LuSe5 (Cmcm), -3% biaxial strain in the (010) plane / rev-vdW-DF2 / density of states N(E) averaged over approximately EF ± 0.4 eV 0.418 states/eV per atom / strain energy 16.65 meV per atom / mean in-plane stress σ∥ (positive = tensile) -3.627 GPa
orthorhombic Pb1 Si5 (Fmm2, orthorhombic), uniaxial [100] strain of -3%, laterally clamped / AM05 / density of states N(E) averaged over approximately EF ± 0.4 eV 0.152 states/eV per atom
HfZr3Co4Pt4In4 (P-43m) / BLYP / density of states N(E) averaged over approximately EF ± 0.4 eV 0.692 states/eV per atom / spin polarization P close to the Fermi level -19.18 % / largest local magnetic moment (spin contribution) 1.203 μ_B
AlB2-type YB2 / DFT-HSE06 / density of states N(E) averaged over approximately EF ± 0.4 eV 0.236 states/eV per atom
tetragonal Hf1 Mg4 Sc6 Zr1 (I4/mmm, tetragonal), +2% biaxial strain in (001), no Poisson relaxation / HLE17 / density of states N(E) averaged over approximately EF ± 0.4 eV 1.308 states/eV per atom
Rh2HgGa (P42/mmc) / DFT-r2SCAN (remark: doubtful) / density of states N(E) averaged over approximately EF ± 0.4 eV 0.446 states/eV per atom
tetragonal Al1 Ni12 Si3 (P4/mmm, tetragonal) / DFT-PBEsol / density of states N(E) averaged over approximately EF ± 0.4 eV 0.791 states/eV per atom / Hill shear modulus 113.1 GPa / polycrystalline Young's modulus (Hill) 291.6 GPa / single-crystal elastic constant C11 332.9 GPa / single-crystal elastic constant C12 180.1 GPa / single-crystal elastic constant C13 179.3 GPa
orthorhombic Co5 Pd1 Ti6 (Immm, orthorhombic) / DFT-r2SCAN / density of states N(E) averaged over approximately EF ± 0.4 eV 0.805 states/eV per atom / spin polarization P close to the Fermi level 37.81 % / largest local magnetic moment (spin contribution) 1.499 μ_B
monoclinic Ge1 Ni1 Rh1 Si3 (Pm, monoclinic) / DFT-PBEsol (remark: doubtful: the average over energy may be far from the value at the Fermi level itself, and can even change the other way) / density of states N(E) averaged over approximately EF ± 0.4 eV 0.258 states/eV per atom
monoclinic Co1 Fe2 Mn3 (P2/m, monoclinic), (010) in-plane biaxial strain of -1.5% / DFT-HSE06 / density of states N(E) averaged over approximately EF ± 0.4 eV 0.313 states/eV per atom / largest local magnetic moment (spin contribution) 3.448 μ_B
CsCl-type AlFe / DFT-PBEsol / density of states N(E) averaged over approximately EF ± 0.4 eV 1.169 states/eV per atom / spin polarization P close to the Fermi level -59.36 % / largest local magnetic moment (spin contribution) 0.723 μ_B; vs experiment: ordered moment 0 μB (for Fe)
Sc4CSeS2 (Imma), Imma order with 62% unlike pairs / DFT-r2SCAN / density of states N(E) averaged over approximately EF ± 0.4 eV 0.330 states/eV per atom / total-energy difference E − E(ordered Cmmm) 71.76 meV per atom